Computed values

Task: estimate the r2SCAN result for Na₃Ge₅TaO₁₄ (P321).
Answer: calculated bandgap energy 3.38 eV

Task: estimate the r2SCAN+rVV10 result for AuZn₄LiSi₄F₃₀ (P1̄).
Answer: calculated bandgap energy 1.30 eV

Q: What does HSE06 give for HfZnLa₂O₆ (P2₁/c)?
A: The calculated bandgap energy is 5.84 eV.

Q: What does HSE06 give for FeW₁₇Si₃₆ (P4/mmm)?
A: The calculated bandgap energy is 0.00 eV.

Task: estimate the HSE06 result for SiAs4Te7 (P-3m1).
Answer: calculated bandgap energy 0.34 eV

Q: What does r2SCAN give for Li2Ba3Cu2MgGe2SiS12 (P1)?
A: The calculated bandgap energy is 2.27 eV.

Task: estimate the HSE06 result for Mo₂VTlK₄O₁₂ (P3̄).
Answer: calculated bandgap energy 3.96 eV

Q: What does HSE06 give for Sr2NF (R-3m)?
A: The calculated bandgap energy is 2.66 eV.

Q: What does r2SCAN+rVV10 give for Zn₂BiLi₃O₆ (C2/m)?
A: The calculated bandgap energy is 1.97 eV.

Q: What does HSE06 give for Pb2VO4 (P42/mbc)?
A: The calculated bandgap energy is 2.24 eV.

Q: What does HSE06 give for PtRb₂I₆ (Fm3̄m)?
A: The calculated bandgap energy is 1.18 eV.
Experimentally, it has an optical gap of 1.33 eV (powder).

Q: What does r2SCAN give for NASICON NaTi₂P₃O₁₂?
A: The calculated bandgap energy is 2.97 eV.

Q: What does r2SCAN give for Sr2Ca2Cu(PO4)3 (I-4)?
A: The calculated bandgap energy is 2.81 eV.

Q: What does HSE06 give for HfTiO4 (I41md)?
A: The calculated bandgap energy is 3.97 eV.
Measurements on HfTiO4 (orthorhombic, Pbcn) find an optical gap of 3.42 eV (film, as deposited, indirect allowed transition, XPS Hf:Ti 0.48:0.52, optical absorption).

Q: What does HSE06 give for CoLa₂O₄ (I4/mmm)?
A: The calculated bandgap energy is 3.39 eV.

Q: What does HSE06 give for SrSiN₂ (P2₁/c)?
A: The calculated bandgap energy is 4.06 eV.
As measured, it has a band gap of 4.2 eV (powder, diffuse reflectance).

Task: estimate the HSE06 result for Zn₉Se₈Cl₂ (Pm).
Answer: calculated bandgap energy 2.46 eV

Q: What does r2SCANh give for Ca7CuZn8O16 (P21)?
A: The calculated bandgap energy is 2.87 eV.

Q: What does HSE06 give for W₃Ba₂S₈ (P321)?
A: The calculated bandgap energy is 1.24 eV.

Q: What does an optimally tuned hybrid with spin-orbit coupling give for HgF₂·H₂O (P2₁/m)?
A: The calculated bandgap energy is 5.38 eV.

Task: estimate the HSE06 result for Pb₃O₄H₂ (R3c).
Answer: calculated bandgap energy 2.96 eV

Q: What does r2SCAN give for thiospinel Rh₂CuS₄?
A: The calculated bandgap energy is 0.00 eV.
Experiment gives Rh2CuS4 (Fd-3m) a band gap of 0 eV (a metal, no gap).

Q: What does r2SCANh give for CuAu-I ordered GaInAs₂?
A: The calculated bandgap energy is 0.78 eV.
When Ga0.5In0.5As (alloy) is measured, the band gap is 0.8 eV (polycrystal, 100 K, direct, n = 5e16 to 2.5e18 cm-3, photoconductivity).

Task: estimate the r2SCANh result for CaNi3O7 (R-3).
Answer: calculated bandgap energy 2.26 eV